{"formula": "Co4PdCu", "sg": "P-6", "xc": "EAM (force field)", "volume [Å^3/atom]": 11.9}
{"formula": "RuIrCu3Al5", "sg": "Cm", "xc": "SevenNet-0 (machine-learned potential)", "volume [Å^3/atom]": 14.6}
{"formula": "HgSnBi2 intermetallic", "sg": "Fm-3m, cubic", "xc": "DFT-r2SCAN", "volume [Å^3/atom]": 28.9}
{"formula": "copper tin antimonide (Cu3Sn2Sb)", "sg": "P4/mmm, tetragonal", "xc": "AM05", "volume [Å^3/atom]": 18.1}
{"formula": "TiPtAg2 intermetallic", "sg": "P21/m, monoclinic", "xc": "PET-OMat-S (machine-learned potential)", "volume [Å^3/atom]": 16.7}
{"formula": "Ba2HfNbO6", "sg": "Fm-3m", "case": "+1% biaxial strain in the (111) plane", "xc": "DFT-r2SCAN", "volume [Å^3/atom]": 14.3}
{"formula": "chalcopyrite MgSiP2", "case": "uniaxial strain ∥ [100]: +1%", "measured": "unstrained MgSiP2 (I-42d): volume = 20.65 Å³/atom (diffraction)", "xc": "PET-OMAD-S (machine-learned potential)", "volume [Å^3/atom]": 20.7}
{"formula": "RhTeBr", "sg": "P3m1", "xc": "vdW-DF", "volume [Å^3/atom]": 28.3}